Calculated properties

Experimentally, Sb2Se3 (Pnma) has a formation enthalpy of -128 kJ/mol (at 298.15 K, by direct synthesis calorimetry). At the PBEsol level, Sb2Se3 (diantimony triselenide) (P61) shows an E_form of -0.13 eV atom⁻¹.
According to rev-vdW-DF2, ScHO2 (P21/m) has a computed Eg (direct) of 4.175 eV.
According to r²SCAN, ordered Sn0.25Ge0.75 (R3m) (-1% uniaxial strain parallel to [11-20]) has an a of 4.178 angstrom, a c-axis lattice parameter of 20.53 angstrom, a mass density of 5.439 g/cm3, a mean nearest-neighbour (NN) spacing of 2.505 angstrom, a shortest Ge–neighbor distance in the first coordination shell of 2.455 angstrom and a d_max from Ge to its first coordination shell of 2.652 angstrom.
According to r²SCAN, Bi2Os2O7 (Fd-3m) (+1.5% biaxial strain in the (001) plane) has an energy relative to the unstrained structure of 5.212 meV atom⁻¹ and an average in-plane stress (tensile positive) of 4.604 GPa.
Measurements on SrTiO3 (Pm-3m) find a band gap of 3.2 eV (powder, photoelectrochemical photocurrent spectrum). According to HSE06, tausonite (strontium titanium trioxide) has a computed bandgap of 3.34 eV.
At the Stillinger-Weber (force field) level, Cd2HgS2Se (P3m1) (+1.6% isotropic strain within the (0001) plane) shows an energy relative to the unstrained structure of 4.762 meV atom⁻¹ and an average in-plane stress (tensile positive) of 1.810 GPa.
According to PBE, Mo2CoNiP2 (P-62m) has a volume of 12.3 Å^3/atom.
At the PET-OMat-S (machine-learned potential) level, In4GaN2As3 (R3m) shows a C11 of 52.83 GPa, a C12 of 71.74 GPa, a C13 of 42.30 GPa, a C33 of 130.8 GPa and a C44 of 22.68 GPa.
According to MACE-MPA-0 (machine-learned potential), Pb2ZrNbO6 (P4mm) has a C44 of 21.01 GPa.
According to Stillinger-Weber (force field), Zn5S4Se (R3m) (-2.25% uniaxial strain along [11-20]) has a volume of 20.3 Å^3/atom.
At the r²SCAN level, ordered Ta0.5Nb0.5O2 (Pmmm) (+1% uniaxial strain parallel to [010]) shows a d_max from Nb to its first coordination shell of 2.095 angstrom and an average lateral strain of -0.210 %.
According to PBE+U, Ba2MnOF6 (Cc) has a volume of 15.5 Å^3/atom.
According to PET-OMat-S (machine-learned potential), TaNb3As2Sb2 (Pmm2) has a bulk modulus B0 of 143 GPa.
At the HSE06@PBE level, an ultrathin sheet of ordered In0.5Ga0.5S (in the InGaSe2 lattice) shows a computed Eg (direct) of 2.132 eV.
According to PBEsol, ZnGeN2 (zinc germanium dinitride) (Ima2) (at a pressure of 10 GPa) has a mean density of states in a window of roughly ±0.2 eV centred on EF of 0.087 states/eV per atom.
In experiments on YTaO4 (M fergusonite (monoclinic)), the highest zone-centre phonon is 825 cm⁻¹ (Raman-active modes only, Raman spectroscopy). At the WC level, YTaO4 (Cmmm) (remark: without LO-TO splitting) shows a maximum zone-center phonon frequency (no LO-TO splitting) of 806 cm⁻¹.
In experiments on Al2Cu (I4/mcm), the volume is 14.96 Å³/atom (diffraction). At the PBEsol level, Al2Cu (P-3m1) shows a volume of 14.4 Å^3/atom.
According to WC, an ultrathin sheet of Sb2STe2 has a computed bandgap of 0.84 eV.
According to r²SCAN+D3(BJ), SnPtS4 (P2/m) has an average distance from the Sn site to its 6 nearest neighbors of 2.555 angstrom.
At the PBE level, GaAlNAs (Pmm2) shows a volume of 16.6 Å^3/atom.
As measured, TlI (Cmcm) has a formation enthalpy of -29.7 kcal/mol (298 K). At the LDA level, TlI (P63/mmc) shows an E_form of -0.77 eV atom⁻¹.
At the r²SCAN level, TaNb3P4 (Pmm2) (+2.4% biaxial strain in the (010) plane) shows a volume of 16.3 Å^3/atom.
At the HSE06 level, an ultrathin sheet of PbSe (lead monoselenide) (-0.5% in-plane uniaxial strain perpendicular to the shortest lattice vector) shows a computed Eg (direct) of 1.678 eV.
At the LAK level, Ta2VCN2 (Amm2) shows a mean density of states in a window of roughly ±0.2 eV centred on EF of 0.186 states/eV per atom.